DFT results

DFT-PBEsol gives TiZnAl (P6₃/mmc) a lowest zone-centre optic mode frequency (negative when imaginary) of 100.7 cm-1. DFT (LDA) gives Ta₇Mo (Pmmm) a density of states N(E) averaged over approximately EF ± 0.2 eV of 1.126 states/eV per atom. PET-OMat-S (machine-learned potential) gives Cs₂FeF₅ (P4/mmm) a mean atomic volume of 23.0 Å^3/atom. DFT-r2SCAN predicts that C₁₄H₁₈Br₂I₂N₂ (P-1) has a lattice parameter b of 8.379 Å, a c-axis lattice parameter of 8.627 Å, a D_calc of 2.115 g/cm³ and a mean nearest-neighbour (NN) spacing of 1.290 Å. Experiment gives C14H18Br2I2N2 (P-1) a = 7.578, b = 8.261, c = 8.58 Å (single crystal, 120 K, single-crystal X-ray diffraction, on the paper's own axes). DFT-r2SCAN gives Sr2RhZn (Amm2) a density of states N(E) averaged over approximately EF ± 0.2 eV of 0.476 states/eV per atom, a mean carrier speed at the Fermi energy of 4.483 10⁵ m/s and a structural energy difference relative to the R3m form of 50.75 meV/atom. rev-vdW-DF2 gives CO₂ (carbon dioxide) (Pbcn) (remark: doubtful) a directionally averaged hole effective mass (harmonic mean) of 3.179 m_e. DFT-PBEsol gives Ti₂Nb₃Ni₅ (P4/mmm) a density of states N(E) averaged over approximately EF ± 0.2 eV of 1.070 states/eV per atom. DFT-PBEsol gives NiGaSe₂ (Amm2) a mean atomic volume of 20.6 Å^3/atom. DFT-r2SCAN gives SbAl₄N₂As₃ (I-4m2) a D_calc of 4.487 g/cm³, a mean nearest-neighbour (NN) spacing of 2.192 Å, an a of 3.330 Å, a c-axis lattice parameter of 32.20 Å and an average distance from the Sb site to its 4 nearest neighbors of 3.066 Å. DFT-PBEsol predicts that rock-salt lanthanum monosulfide (Fm-3m) (in the unit cell of ThS) (remark: doubtful) has a mean carrier speed at the Fermi energy of 7.652 10⁵ m/s. DFT (LDA) gives AgCuAl₂S₄ (I-42m) a directionally averaged hole effective mass (harmonic mean) of 0.580 m_e. DFT-HSE06 predicts that Si6CSn4Ge (P1) (at 4 GPa) has a calculated smallest direct gap of 0.393 eV. PET-OMat-S (machine-learned potential) gives Y₈AsP₃Sb₄ (I4/mmm) a stiffness matrix element C44 of 27.88 GPa, a Poisson's ratio from the Hill-averaged bulk and shear moduli of 0.249, a longitudinal acoustic velocity (polycrystalline average) of 4.807 km/s, a speed of sound (shear waves, polycrystal) of 2.779 km/s and a θD from elastic constants of 307.3 K. LC-ωPBE gives C₆H₈Al₂O₄ (P-1) (at 4.5 GPa) a calculated smallest direct gap of 9.493 eV. DFT-r2SCAN predicts that Ru₄NiAl₅ (C2/m) has a density of states N(E) averaged over approximately EF ± 0.2 eV of 0.434 states/eV per atom. PET-OMAD-S (machine-learned potential) predicts that VS₂ (vanadium disulfide) (P6₃mc) (remark: doubtful: it includes the strain energy of another functional's geometry) has a formation energy per atom of -0.95 eV/atom. r2SCAN+rVV10 gives Ti₂SiAsTe₂ (P-4m2) a mean atomic volume of 21.1 Å^3/atom. MACE-MPA-0 (machine-learned potential) predicts that Fe₅Co₃PtNi (P4mm) (remark: doubtful: it relaxed to a cell whose proportions differ from the given one's by over 8%) has a GH of 61.54 GPa, an isotropic Young's modulus in the Voigt–Reuss–Hill (VRH) scheme of 166.8 GPa, a stiffness matrix element C11 of 240.8 GPa, a stiffness matrix element C12 of 146.2 GPa, a stiffness matrix element C13 of 186.9 GPa and a stiffness matrix element C33 of 216.0 GPa. r2SCAN+D3(BJ) gives HfTiSnS₆ (R-3) a mean atomic volume of 21.7 Å^3/atom. DD-r2SCANH predicts that Y2C3N6 (R-3c) has a calculated band gap of 6.43 eV. DFT-PBEsol predicts that defect chalcopyrite mercury gallium selenide ([001] axis strained by +3%, remaining dimensions unchanged) has an electron effective mass m* of 0.10 m_e. r2SCAN+rVV10 gives TiSn₃S₂Se₄Te₂ (P3m1) a density of states N(E) averaged over approximately EF ± 0.4 eV of 0.374 states/eV per atom. PBEsol+SOC predicts that SnFe₃ (Pm-3m) has a density of states N(E) averaged over approximately EF ± 0.2 eV of 0.922 states/eV per atom, a max. atomic spin moment ms of 2.199 μ_B and a max. abs. orbital moment on a single atom of 0.072 μ_B. As measured, SnFe3 (P63/mmc) has an ordered moment of 2.2 μB (for Fe, saturation magnetisation). r2SCAN+rVV10 predicts that KTi₂F₇ (Cmmm) has a density of states N(E) averaged over approximately EF ± 0.2 eV of 0.289 states/eV per atom, a spin polarization P close to the Fermi level of 100 % and a max. atomic spin moment ms of 0.802 μ_B. MACE-MPA-0 (machine-learned potential) predicts that PbAl₂ZrO₆ (R32) has a mean atomic volume of 10.9 Å^3/atom. BEEF-vdW gives ScCoGeC (Pmc2₁) (remark: doubtful: it includes the strain energy of another functional's geometry) a formation energy per atom of -0.01 eV/atom. DFT-PBEsol gives Al4N3P (R3m) (remark: without LO-TO splitting) a highest-frequency Γ mode without LO–TO splitting of 730 cm-1. DFT (LDA) predicts that Ca₂CrO₃I (P4/nmm) has a magnetic moment of 0.43 μB per atom. DFT-r2SCAN predicts that Hg₇S₂Te₅ (R3m) has a mean atomic volume of 32.8 Å^3/atom. DFT-PBEsol gives SnSi₃ (P-4m2) (in the unit cell of GeSi₃) a density of states N(E) averaged over approximately EF ± 0.2 eV of 0.062 states/eV per atom. DFT-r2SCAN predicts that TiW₂Al₆ (C222) (at 12 GPa) has a mean atomic volume of 14.5 Å^3/atom. DFT-HSE06 gives AgCu₂Sn₄ (R-3m) a calculated band gap of 0.00 eV.